Computed values

crystal & space group & system & method & V/N [A^3/atom] & measured \\
\hline
rock-salt LiBr & Fm-3m & at 20 GPa & GGA-PBEsol & 14.2 & LiBr (Fm-3m) at ambient pressure: volume 20.81 Å³/atom (diffraction) \\
AuSn8Sb & C222 & +1.5% biaxial strain in the (010) plane & SevenNet-l3i5 (machine-learned potential) & 28.3 & - \\
ScTaGe4 & F222 & +0.8% uniaxial strain along [100] & PET-OMat-S (machine-learned potential) & 17.4 & - \\
B2 W$_{0.5}$Mo$_{0.5}$ & - & - & GGA-PBE & 16.0 & - \\
hexagonal Pd$_2$AuNiGe$_2$ & No. 187 & - & MACE-MPA-0 (machine-learned potential) & 15.3 & - \\
cubic aluminum antimonide (AlSb) & No. 216 & - & LDA & 28.4 & volume 28.86 Å³/atom (diffraction) \\
trigonal MoReSTe$_3$ & No. 156 & - & r2SCAN+rVV10 & 23.8 & - \\
trigonal Cu$_2$ScGaO$_4$ & No. 164 & - & GGA-PBEsol & 11.8 & - \\
hexagonal W$_4$GaAlC$_2$ & No. 187 & -1% uniaxial strain along [0001] & GGA-PBEsol & 13.1 & - \\
AgI & Fm-3m & -0.8% biaxial strain in the (001) plane & PBE+D3 & 28.1 & unstrained AgI (P6mm): volume 34.45 Å³/atom (diffraction) \\
orthorhombic Sc$_2$Zr$_3$Al$_3$ & No. 38 & - & GGA-PBE & 20.8 & - \\
hcp La & P63/mmc & +1.2% uniaxial strain along [11-20] & BLYP & 40.8 & unstrained La (Fm-3m): volume 37.30 Å³/atom (diffraction) \\
orthorhombic phosphorus pentaselenide (P$_2$Se$_5$) & No. 43 & +1.2% biaxial strain in the (100) plane & PET-OMAD-S (machine-learned potential) & 28.4 & unstrained P2Se5 (P21/c): volume 26.97 Å³/atom (295 K, diffraction) \\
ZB indium phosphide & - & - & GGA-PBEsol & 25.4 & volume 25.41 Å³/atom (diffraction) \\
orthorhombic CsRbCr$_2$F$_8$ & No. 59 & - & PBE+U & 16.5 & - \\
α-quartz SiO2 & P3121 & - & GGA-PBE & 13.3 & volume 12.56 Å³/atom (diffraction) \\
tetragonal Cr$_2$MoO$_9$ & No. 123 & - & CHGNet 0.3.0 (machine-learned potential) & 13.0 & - \\
Mg2Pb & Fm-3m & - & LDA & 25.6 & volume 26.38 Å³/atom (293 K, diffraction) \\
InBGe & P63/mmc & - & GGA-PBEsol & 18.0 & - \\
orthorhombic MgAg$_2$CoF$_7$ & No. 46 & - & PBE+U & 13.4 & - \\
CdZnSe2 & P3m1 & +1% uniaxial strain along [0001] & PET-MAD-S 1.6 (machine-learned potential) & 25.8 & - \\
orthorhombic Ti$_3$VSi$_4$ & No. 47 & +3% biaxial strain in the (010) plane & MACE-MPA-0 (machine-learned potential) & 13.9 & - \\
LiNbS3 & R3c & - & GGA-PBE & 19.7 & - \\
GeSi5N8 & Pm & -3% biaxial strain in the (010) plane & GGA-PBEsol & 10.3 & - \\
trigonal ordered Si$_{0.5}$Ge$_{0.5}$ & No. 156 & - & GGA-PBEsol & 21.9 & - \\
ScSbSe2Te & R3m & +2.25% uniaxial strain along [1-100] & PBE+D3(BJ) & 26.5 & - \\
tetragonal ordered Sn$_{0.3}$Si$_{0.7}$ & No. 119 & - & r²SCAN & 24.0 & - \\
tetragonal WReO$_6$ & No. 123 & - & PET-OMAD-S (machine-learned potential) & 13.5 & - \\
trigonal ordered ZnS$_{0.5}$Se$_{0.5}$ & No. 156 & -1.5% uniaxial strain along [11-20] & r²SCAN & 21.0 & - \\
Ba2NdIn & Fm-3m & - & GGA-PBE & 41.4 & - \\
tetragonal arsenic pentafluoride (AsF$_5$) & No. 87 & - & LDA & 11.5 & AsF5 (P63/mmc): volume 15.42 Å³/atom (diffraction) \\
tetragonal AgCuGa$_2$Se$_4$ & No. 82 & -0.75% uniaxial strain along [110] & MACE-MPA-0 (machine-learned potential) & 24.2 & - \\